Calculated properties

With HSE, we obtain for GaBP<sub>2</sub> (space group P-4m2) a calculated direct gap E<sub>g</sub>,dir of 1.421 eV.
Calculations on monoclinic Sr2PdZnSi6 (space group Cm) (under 15 GPa pressure) with GGA-PBE yield a longest Si–neighbour distance in the first coordination sphere of 2.436 Å and a ΔV/V<sub>0</sub> of -13.26 %.
Calculations on ordered ScGa<sub>0.5</sub>Al<sub>0.5</sub> (space group Cmmm) (+2.4% biaxial strain in the (100) plane) with GGA-PBE yield an average DOS within approximately ±0.2 eV of the Fermi level of 0.696 states/eV per atom, a mean carrier speed at the Fermi energy of 3.047 10⁵ m/s, a total energy per atom referenced to zero strain of 8.450 meV atom⁻¹ and an average of the two in-plane principal stresses (tension taken as positive) of 2.910 GPa.
With r²SCAN, we obtain for SiO2 (space group P3121) a lowest q = 0 optical phonon frequency ν<sub>opt</sub> (minus sign if imaginary) of 129.4 1/cm, a direction-averaged optical dielectric constant of 2.384, a long-wavelength index of refraction (isotropic average) of 1.544 and a n<sub>e</sub> − n<sub>o</sub> of 0.009. When it is measured, the electronic permittivity is 2.4 (α-quartz), the refractive index is 1.544 (quartz, at 589 nm, birefringent) and the size of the birefringence is 0.009 (quartz (amethyst), single crystal).
Calculations on PtCoB<sub>2</sub> (space group I-4m2) with AM05 yield an average DOS within approximately ±0.2 eV of the Fermi level of 0.272 states/eV per atom.
With LAK, we obtain for Zr<sub>2</sub>NbO<sub>6</sub> (space group P-3m1) (+3% biaxial strain in the (0001) plane) an average DOS within approximately ±0.2 eV of the Fermi level of 0.663 states/eV per atom.
With GGA-PBE, we obtain for AlN (space group F-43m) (+2.4% uniaxial strain along [111]) a calculated direct gap E<sub>g</sub>,dir of 3.699 eV. Measurements on AlN (F-43m) find a smallest direct gap of 5.93 eV (film, spectroscopic ellipsometry).
With PBE+U, we obtain for NaV<sub>2</sub>O<sub>5</sub> (space group Pmn2<sub>1</sub>) a net magnetic moment μ of 0.1 μB per atom.
With MACE-MPA-0 (machine-learned potential), we obtain for MoSnS<sub>4</sub> (space group P-4m2) (remark: doubtful) a G<sub>H</sub> of 22.71 GPa, a modulus of elasticity (Hill average) of 62.07 GPa, an isotropic Poisson ratio (VRH) of 0.367, a longitudinal wave speed c<sub>L</sub> in a polycrystal of 4.719 km s⁻¹, a shear sound speed (polycrystalline) of 2.165 km s⁻¹ and a Debye temperature Θ<sub>D</sub> from the average sound velocity of 269.4 K.
With rVV10, we obtain for In<sub>2</sub>B<sub>2</sub>N<sub>3</sub>As (space group Pmm2) (remark: without LO-TO splitting) a highest phonon wavenumber at q = 0 (without LO–TO splitting) of 933 1/cm.
Calculations on Na<sub>3</sub>BN<sub>2</sub> (space group P2<sub>1</sub>/c) (+1.6% biaxial strain in the (100) plane) with PET-OMat-S (machine-learned potential) yield a total energy per atom referenced to zero strain of 1.766 meV atom⁻¹ and an average of the two in-plane principal stresses (tension taken as positive) of 1.192 GPa.
Calculations on hexagonal close-packed Ti with GGA-PBE yield a cell volume per atom of 17 Å^3/atom. In the lab, it shows a volume of 17.64 Å³/atom (diffraction).
Calculations on NaLiNb<sub>2</sub>O<sub>6</sub> (space group R3) (-1% uniaxial strain along [0001]) with PET-OMAD-S+D3(BJ) (machine-learned potential) yield a total energy per atom referenced to zero strain of 0.582 meV atom⁻¹ and a longitudinal stress in uniaxial tension (+) or compression (−) of -1.704 GPa.
With LDA, we obtain for AuO<sub>2</sub> (space group Cmcm) (+3% biaxial strain in the (001) plane) (remark: doubtful: it relaxed to a cell whose proportions differ from the given one's by over 8%) a cell volume per atom of 12 Å^3/atom.
Calculations on Ga<sub>5</sub>AlN<sub>6</sub> (space group R3) (-1.6% uniaxial strain along [0001]) with GGA-PBE yield an electron effective mass m* of 0.19 mₑ.
With r²SCAN+rVV10, we obtain for a sheet of Mn2AsPTe6 (remark: doubtful) a vacuum work function of 4.3 eV.
With PET-OMat-S (machine-learned potential), we obtain for Pd<sub>4</sub>FePt<sub>3</sub> (space group I4/mmm) a second-order elastic constant C<sub>44</sub> of 79.35 GPa.
With GFN1-xTB (tight binding), we obtain for ordered Sn<sub>0.25</sub>Ge<sub>0.375</sub>Si<sub>0.375</sub> (space group Cm) (+0.8% uniaxial strain along [001]) a total energy per atom referenced to zero strain of 0.380 meV atom⁻¹ and a longitudinal stress in uniaxial tension (+) or compression (−) of 0.632 GPa.
Calculations on Ti<sub>4</sub>Ru<sub>2</sub>CN (space group P-3m1) (on the lattice of Ti4Mo2CN) with GGA-PBE yield an average DOS within approximately ±0.2 eV of the Fermi level of 0.690 states/eV per atom.
With r²SCAN, we obtain for Cs<sub>2</sub>PtBr<sub>3</sub>F<sub>3</sub> (space group Fmm2) (remark: doubtful) an electron effective mass m* of 0.81 mₑ.
Calculations on wurtzite MgTe (-0.75% biaxial strain in the (0001) plane) with optB88-vdW yield a calculated direct gap E<sub>g</sub>,dir of 2.481 eV. In the lab, unstrained MgTe (β, wurtzite, P63mc) shows a band gap of 3.49 eV (direct).
Calculations on HfMo<sub>4</sub>CN<sub>4</sub> (space group Imm2) with optB88-vdW (remark: doubtful: it includes the strain energy of another functional's geometry) yield a ΔE<sub>f</sub> of -0.6 eV/atom.
With vdW-DF-cx, we obtain for ThB<sub>12</sub> (space group Fm-3m) (at 10 GPa) a cell volume per atom of 8 Å^3/atom.
With PBE+D3(BJ), we obtain for TaWSe<sub>2</sub>Te<sub>2</sub> (space group P-6m2) (+1.5% biaxial strain in the (0001) plane, other dimensions held) an average nearest-neighbor distance of 2.675 Å, a shortest Te–X distance (X in the first shell) of 2.778 Å and a longest Te–neighbour distance in the first coordination sphere of 2.778 Å.
Calculations on CuPt-ordered In<sub>0.5</sub>Al<sub>0.5</sub>P (-1.5% biaxial strain in the (0001) plane) with TPSS yield a total energy per atom referenced to zero strain of 5.408 meV atom⁻¹ and an average of the two in-plane principal stresses (tension taken as positive) of -2.393 GPa.
With GGA-PBE, we obtain for TaRuCo<sub>2</sub> (space group P4/mmm) a direction-averaged ρλ of 6.743 10⁻¹⁶ Ω m², a resistivity–mean free path product in the basal plane of 7.345 10⁻¹⁶ Ω m², a product of resistivity and electron mean free path along the c direction of 5.793 10⁻¹⁶ Ω m², an isotropic Poisson ratio (VRH) of 0.286, a longitudinal wave speed c<sub>L</sub> in a polycrystal of 5.768 km s⁻¹ and a shear sound speed (polycrystalline) of 3.157 km s⁻¹.
With HSE03, we obtain for BaSrTi<sub>2</sub>O<sub>6</sub> (space group Fm-3m) (at 20 GPa) a calculated direct gap E<sub>g</sub>,dir of 3.165 eV. Experimentally, BaSrTi2O6 (alloy, Pm-3m) has a smallest direct gap of 3.96 eV (film, optical transmittance).
With GGA-PBEsol, we obtain for SnZnSi<sub>2</sub>O<sub>6</sub> (space group C2/c) (+2.25% biaxial strain in the (100) plane) (remark: doubtful) a hole eff. mass (directional harmonic avg.) of 6.569 mₑ.
With PET-OMat-S (machine-learned potential), we obtain for AuBiSe2 (space group P3m1) (at 2 GPa) a cell volume per atom of 30 Å^3/atom.
Calculations on In3AlO6 (space group R3) (+2.4% biaxial strain in the (0001) plane, other dimensions held) with MACE-MPA-0 (machine-learned potential) yield a total energy per atom referenced to zero strain of 17.43 meV atom⁻¹ and an average of the two in-plane principal stresses (tension taken as positive) of 9.261 GPa.
Calculations on BiSb3Se2Te4 (space group Cm) (+2.25% uniaxial strain along [010]) with rev-vdW-DF2 yield a total energy per atom referenced to zero strain of 2.560 meV atom⁻¹ and a longitudinal stress in uniaxial tension (+) or compression (−) of 1.102 GPa.
Calculations on NbLi (space group Pm-3m) with RPBE yield an average DOS within approximately ±0.2 eV of the Fermi level of 0.636 states/eV per atom and a mean carrier speed at the Fermi energy of 4.911 10⁵ m/s.